With r2SCAN, we obtain for ordered In0.5Ga2.5BP4 in R3m, No. 160 (-0.8% uniaxial strain along [0001]) a cell volume per atom of 18.6 Å3/atom.
With r²SCAN+D3(BJ)-ATM+SOC, we obtain for Ti3Mo4 in I4/mmm, No. 139 a cell volume per atom of 15.8 Å3/atom.
Calculations on ordered Ga0.375Al0.625P0.125As0.875 in Pm, No. 6 with GFN1-xTB (tight binding) yield a cell volume per atom of 22.4 Å3/atom.
With PBEsol, we obtain for AgCu2S2O10 in C2/m, No. 12 (at 7.5 GPa) (remark: doubtful: a label or description may not fit the structure that was computed) a cell volume per atom of 10.7 Å3/atom.
With HSE06, we obtain for beta-Zn2V2O7 a cell volume per atom of 12.6 Å3/atom. As measured, Zn2V2O7 (C2/m) has a volume of 12.71 Å³/atom (diffraction).
With HSE03, we obtain for L12-ordered Cu3Ag a cell volume per atom of 13.5 Å3/atom.
With PET-OMat-S+D3(BJ) (machine-learned potential), we obtain for C2HgN2O2 in Cmce, No. 64 a cell volume per atom of 16.0 Å3/atom.
Calculations on Mn2CoAl in F-43m, No. 216 (-0.75% biaxial strain in the (110) plane) with r2SCAN yield a cell volume per atom of 12.8 Å3/atom.
Calculations on defect chalcopyrite HgGa2Se4 in I-4, No. 82 (+1% uniaxial strain along [001]) with PET-OMat-S (machine-learned potential) yield a cell volume per atom of 27.3 Å3/atom.
Calculations on In4NP2As in Pm, No. 6 with r2SCAN yield a cell volume per atom of 23.4 Å3/atom.
With SevenNet-0 (machine-learned potential), we obtain for Ta2Nb5 in I4/mmm a cell volume per atom of 18.3 Å3/atom.
Calculations on Ru4Co2PdNi in Amm2, No. 38 with PET-OMat-S (machine-learned potential) yield a cell volume per atom of 12.9 Å3/atom.
Calculations on BaMn2As2 in I4/mmm, No. 139 with MACE-MPA-0 (machine-learned potential) yield a cell volume per atom of 20.5 Å3/atom.
Calculations on BaSrPt2Ga3 in Cm, No. 8 with PBEsol yield a cell volume per atom of 22.2 Å3/atom.
Calculations on CsRbMg2SbP in P-3m1 with r2SCAN yield a cell volume per atom of 35.5 Å3/atom.
With PET-MAD-S 1.6 (machine-learned potential), we obtain for Cs2AgAuS2 in Pmma, No. 51 a cell volume per atom of 29.3 Å3/atom.